Simulation summary

At the hybrid DFT (HSE06) level, NbInO₄ (No. 13) shows a theoretical least direct gap of 4.94 eV.

At the DFT (r2SCAN) level, NiCoMn₂ (No. 225) shows an energy of formation of -0.3 eV/atom.

At the DFT (r2SCAN) level, AlZn₄Sc₂Li (No. 123) shows a resistivity at 300 K of a square wire 8 nm wide in r2SCAN of 22.4 μΩ cm.

According to anisotropic Eliashberg theory in r2SCAN, Li2MgB2 (R-3m) (spin-orbit: if heavy) has a superconducting temperature by anisotropic Eliashberg theory in r2SCAN, with any correction for spin-orbit coupling of 35.1 K.

At the r2SCAN, harmonic level, Ta3W2B12 (Immm) shows a top of the phonon spectrum by r2SCAN of 940 cm⁻¹, a lowest phonon among the waves that double the cell (negative if imaginary) by r2SCAN of 100 cm⁻¹ and a ratio of the lowest phonon gap's upper edge to its lower by r2SCAN (1 if there is no gap) of 2.05.

According to DFT (r2SCAN), the (110) face of Sc₆PtN₄ (No. 139) has a work function of 2.9 eV.

According to HSE06 with spin-orbit coupling where it matters, averaged at 300 K, ZnNaP (No. 129) has a mean hole mass in HSE06 of 0.48 mₑ.

According to DFT (r2SCAN), Tm₁₅H₄O₁₅F₁₁ (No. 156) has a density of 9.03 g/cm³ and an energy above competing phases of 33 meV/atom.

According to DFT (r2SCAN), BeSiF₆ (No. 148) (temperature: 300) has a lattice thermal conductivity in its best direction at 300 K by the Boltzmann equation in r2SCAN of 5.81 W/(m K), a mean lattice thermal conductivity with one isotope of each element at 300 K by the Boltzmann equation in r2SCAN of 4.87 W/(m K), a share of the heat-carrying phonons' scattering that is by four-phonon collisions at 300 K by the Boltzmann equation in r2SCAN of 12.3 %, a free path beyond which half of the heat is carried at 300 K by the Boltzmann equation in r2SCAN of 4.8 nm, a lattice thermal conductivity along a at 300 K by the Boltzmann equation in r2SCAN of 4.39 W/(m K) and a lattice thermal conductivity along b at 300 K by the Boltzmann equation in r2SCAN of 4.39 W/(m K).

At the DFT (r2SCAN) level, the (100) surface of TiMnFeSi (F-43m) shows a surface energy of 1.9 J/m2.

At the DFT (r2SCAN) level, InHg₂AgS₄ (No. 121) shows a volume of 25 Å³/atom.

According to DFT (PBEsol), the (11-20) surface of MgSi9C9 (P3m1) has a surface energy of 3.0 J/m2.

According to HSE06, with r2SCAN's spin-orbit correction, GaCdAsS (No. 24) has a theoretical band gap in the photodiode of 1.42 eV.

At the Boltzmann equation in r2SCAN+rVV10 level, Tl₃AsSe₃ (No. 198) (temperature: 300) shows a mean lattice thermal conductivity at 300 K by the Boltzmann equation in r2SCAN of 0.30 W/(m K), a lattice thermal conductivity in its worst direction at 300 K by the Boltzmann equation in r2SCAN of 0.30 W/(m K), a ratio of the best direction's lattice thermal conductivity to the worst's at 300 K by the Boltzmann equation in r2SCAN of 1.00, a mean width of the phonons, as a share of their frequency, in r2SCAN with dispersion forces at 300 K of 6.9 % and a share of the lattice thermal conductivity that is tunnelling between modes in r2SCAN with dispersion forces at 300 K of 49 %. Measurements on Tl3AsSe3 (R3m) find a thermal conductivity of 0.35 W/(m K) (295 K).

According to Boltzmann equation in r2SCAN, SnCs₂Br₂Cl₄ (No. 139) (temperature: 300) has a mean lattice thermal conductivity in r2SCAN at 300 K of 0.39 W/(m K), a ratio of the best direction's lattice thermal conductivity to the worst's at 300 K by the Boltzmann equation in r2SCAN of 1.19, a mean width of the phonons, as a share of their frequency, at 300 K by the Boltzmann equation in r2SCAN of 6.69 % and a share of the lattice thermal conductivity that is tunnelling between modes at 300 K by the Boltzmann equation in r2SCAN of 21.30 %.

According to DFT (r2SCAN), tetragonal Mo₅Si₃ has a phonon-limited resistivity at 300 K of 44 μΩ cm. Experiment gives it a resistivity of 45.9 μΩ cm (tetragonal T1).

At the r2SCAN+rVV10 level, TaAgRbCsTe₄ (No. 2) shows a net moment of 0.0 μB/atom.

According to Boltzmann equation in r2SCAN, GaN (No. 136) has a share of the lattice thermal conductivity that is tunnelling between modes at 300 K by the Boltzmann equation in r2SCAN of 0.10 %, a ratio of the best direction's lattice thermal conductivity to the worst's at 300 K by the Boltzmann equation in r2SCAN of 1.44, a lattice thermal conductivity in r2SCAN at 300 K in the worst direction of 138.2 W/(m K), a mean width of the phonons, as a share of their frequency, at 300 K by the Boltzmann equation in r2SCAN of 0.54 % and a mean lattice thermal conductivity at 300 K by the Boltzmann equation in r2SCAN of 158.50 W/(m K). Experiment gives GaN (phase not stated) a thermal conductivity of 2.3 W/(cm K) (single crystal, 298 K, freestanding, 200 um thick, steady-state four-probe).

At the G0W0 from r2SCAN, with spin-orbit coupling where it matters, at 300 K level, TaBa₂TlO₆ (No. 225) shows a density-of-states mass of the electrons by G0W0 of 0.68 mₑ.

According to DFT (r2SCAN), YCa₂C₆ (No. 12) has a density of 2.92 g/cm³, an energy above competing phases of 77 meV/atom, a cohesive energy of 6.21 eV/atom and a states at Fermi level of 0.10 per eV per atom.

According to r2SCAN+D4, with independent particles, Cu₂LuLi₂Te₄ (No. 166) (gap: HSE06, wavelength: 248, period: 100, width: 30, height: 200) has a film's refractive index n at 248 nm of 2.74 and a film's extinction coefficient k at 248 nm of 1.59.

At the DFT (r2SCAN) level, VOF₃ (No. 148) shows an energy of formation of -2.9 eV/atom.

At the DFT (r2SCAN) level, TcNb₂Se (No. 129) shows a density of 8.31 g/cm³, a cohesive energy of 5.88 eV/atom and a states at Fermi level of 0.78 per eV per atom.

At the r2SCAN+U+rVV10 with independent particles and r2SCAN+U+rVV10's gap level, YCuO3 (Pnma) shows a spread of the onset of absorption between polarisations of 0.15 eV and an electronic permittivity by independent particles of 9.52.